Computed values

| Crystal | Symmetry | Case | Theory | Remark | Top optical phonon [cm⁻¹] | measured |
|---|---|---|---|---|---|---|
| Pt5Ta | C2/m, no. 12 | biaxial ε∥ = -3%, (001) plane | MACE-MPA-0 (machine-learned potential) | without LO-TO splitting | 175 | - |
| Au2Ge2MgSr | P-3m1, no. 164 | - | PET-OMAD-S (machine-learned potential) | without LO-TO splitting | 218 | - |
| AsGa3PSb | C222_1, no. 20 | - | DFT-r2SCAN | without LO-TO splitting | 352 | - |
| ordered BaSe0.25S0.5Te0.25 | Pmmm, no. 47 | +1.5% axial strain along [001] at fixed cross-section | DFT-PBEsol | without LO-TO splitting | 188 | - |
| GeI4Li2 | C2/m, no. 12 | in the Li2SnI4 lattice | DFT-r2SCAN | without LO-TO splitting | 283 | - |
| IrNi7 | Fm-3m, no. 225 | - | DFT-PBEsol | without LO-TO splitting | 307 | - |
| Al3Ga2N2P3 | R3m, no. 160 | - | DFT-r2SCAN | without LO-TO splitting | 729 | - |
| Ca2MgPd2 | Immm, no. 71 | biaxial ε∥ = +2.4%, (001) plane | PET-OMAD-S (machine-learned potential) | without LO-TO splitting | 257 | - |
| AuGeTe4 | C2/m, no. 12 | biaxial ε∥ = -1.2%, (010) plane | DFT-r2SCAN | without LO-TO splitting | 156 | - |
| Li2BeSnSe4 | I-4 | - | DFT-PBEsol | without LO-TO splitting | 484 | - |
| ordered RuNiGe0.5Si0.5 | P4mm, no. 99 | - | MACE-MPA-0 (machine-learned potential) | without LO-TO splitting | 311 | - |
| AsS2Sc3Se4 | Cm, no. 8 | +1.5% [010] uniaxial strain | MACE-MPA-0+D3(BJ) (machine-learned potential) | without LO-TO splitting | 299 | - |
| ordered AlP0.6As0.4 | I-4m2, no. 119 | - | PET-OMat-S (machine-learned potential) | without LO-TO splitting | 457 | - |
| Ag2CeGa | Fm-3m, no. 225 | - | SevenNet-0 (machine-learned potential) | without LO-TO splitting | 104 | - |
| hexagonal Si2Y | - | +1.6% [0001] uniaxial strain | DFT (LDA) | without LO-TO splitting | 432 | - |
| Ca2MgS3 | P-3m1, no. 164 | - | PET-OMAD-S (machine-learned potential) | without LO-TO splitting | 341 | - |
| ordered LaAl0.5In0.5O3 | R-3, no. 148 | - | SevenNet-0+D3(BJ) (machine-learned potential) | without LO-TO splitting | 691 | - |
| MnO | P6_3mc, no. 186 | in the CdO lattice | HISS | without LO-TO splitting | 426 | unstrained MnO (rhombohedrally distorted rock salt, type-II antiferromagnetic, Fm-3m): highest zone-centre phonon 293.6 cm⁻¹ (single crystal, 4.3 K, inelastic neutron scattering) |
| Al3La3Si2Zn | P-62m, no. 189 | - | DFT-PBEsol | without LO-TO splitting | 275 | - |
| CoNi3 | R-3m, no. 166 | biaxial ε∥ = +0.8%, (0001) plane | MACE-MPA-0 (machine-learned potential) | without LO-TO splitting | 270 | - |
| CuHf4Pd | P4/mmm, no. 123 | - | DFT-HSE06 | without LO-TO splitting | 171 | - |
| ordered Cd0.25Mg0.75O | P-4m2, no. 115 | - | DFT-PBEsol | without LO-TO splitting | 612 | - |
| hexagonal B2Nb | - | - | DFT (LDA) | without LO-TO splitting | 815 | - |
| GaMgNi2 | P4/mmm, no. 123 | in the MgPt2Ga lattice | DFT-PBEsol | without LO-TO splitting | 273 | - |